First-principles data

Zr3Si3N8 (R3), biaxially strained by +2.4% in the (0001) plane by PET-OMAD-S (machine-learned potential) → volume per atom 12 Å3/atom
molybdenum zirconium carbide (MoZrC2) (P3m1) by DFT-PBEsol → volume per atom 13 Å3/atom
Sc2PbB2O7 (R32) by MACE-MPA-0 (machine-learned potential) → volume per atom 17 Å3/atom
Zn2As3I (C2/c) by PET-OMat-S (machine-learned potential) → volume per atom 24 Å3/atom
aluminum arsenide (AlAs), biaxially strained by -1.5% in the (001) plane by CHGNet 0.3.0+D3(BJ) (machine-learned potential) → volume per atom 23 Å3/atom [experimental value: unstrained AlAs (F-43m): volume = 22.67 Å³/atom (diffraction)]
WO3 (Pbca) by DFT-PBE → volume per atom 14 Å3/atom [experimental value: WO3 (P21/c): volume = 13.24 Å³/atom (diffraction)]
Ti8Si7Ge (Fmmm) by DFT-PBEsol → volume per atom 14 Å3/atom
Cd3Mg2S4Te (I-4m2) by DFT (r2SCAN) → volume per atom 26 Å3/atom